Simulation summary

crystal, space group, system, measured, theory, remark, result
C5 Si4 Sn1, I-4m2, shear strain of +1.8% between the [100] and [001] directions, -, PBE, doubtful, mean electronic relative permittivity 7.607; long-wavelength refractive index (mean over directions) 2.758
CdF2, P6222, -, "CdF2 (Fm-3m): refractive index = 1.56 (at 589 nm, 298 K); CdF2 (fluorite, Fm-3m): electronic permittivity = 2.4 (80 K)", LDA, -, mean electronic relative permittivity 1.792; long-wavelength refractive index (mean over directions) 1.339; birefringence (extraordinary less ordinary index) 0.009
Al1 As3 In2, Imm2, fixed In2AlP3 cell, -, PBEsol, doubtful, mean electronic relative permittivity 11.51; long-wavelength refractive index (mean over directions) 3.393
Al1 Sb1, -, under uniaxial strain of -1.5% in the [001] direction, unstrained Al1 Sb1 (F-43m): electronic permittivity = 10.24, PBE, -, mean electronic relative permittivity 11.70
Cd2 S3 Zn1, P3m1, -, -, PBEsol, doubtful, mean electronic relative permittivity 6.364; long-wavelength refractive index (mean over directions) 2.523
rutile HfO2, P4_2/mnm, -, "HfO2 (phase not stated): electronic permittivity = 4 (refractive index squared), refractive index = 1.95 (infrared)", PBEsol, -, mean electronic relative permittivity 4.612; long-wavelength refractive index (mean over directions) 2.147; birefringence (extraordinary less ordinary index) 0.125
1T-SnSSe, -, "+3.6% strain along [11-20], no Poisson relaxation", -, PBE+D3(BJ), doubtful, mean electronic relative permittivity 10.22; long-wavelength refractive index (mean over directions) 3.197
S1 Se1 Zn2, R3m, -, -, PBE, doubtful, mean electronic relative permittivity 6.633; long-wavelength refractive index (mean over directions) 2.575